Simulation summary

formula; symmetry; method; volume [Å³ per atom]; lab value
Li8O16SSe3; #1; DFT (PBEsol); 12.7; -
Al3Co2Ni; #164; DFT (PBE); 11.8; -
BrCl4Cs2ITi; #107; DFT (LDA); 29.2; -
C2NbTa; #123; DFT (PBE); 11.2; -
S3SeZn4; #38; PET-OMAD-S (machine-learned potential); 20.0; -
alpha-potassium hydrogen difluoride; #140; DFT (r2SCAN); 13.2; volume = 13.68 Å³/atom (diffraction)
S2Se2SnZr; #6; PBE+D3(BJ); 23.8; -
Ag10ClI3P2S8; #8; DFT (PBE); 24.2; -
AsBiNi2; #187; DFT (PBEsol); 16.4; -
Rb2LiInCl6; R-3m; DFT (PBEsol); 26.1; -
Zn2STe; P3m1; PET-OMAD-S (machine-learned potential); 23.5; -
gallium(III) arsenide; -; DFT (PBEsol); 23.0; volume = 22.59 Å³/atom (diffraction)
hafnium germanate; #65; MACE-MPA-0+D3(BJ) (machine-learned potential); 11.0; HfGeO4 (I41/a): volume = 10.34 Å³/atom (diffraction)
Ca4S5Sr; #166; SevenNet-l3i5 (machine-learned potential); 24.2; -
InN3Sc2; #71; PET-OMat-S (machine-learned potential); 12.0; -
iridium monosilicide; #198; DFT (PBEsol); 13.2; IrSi (Pnma): volume = 13.99 Å³/atom (diffraction)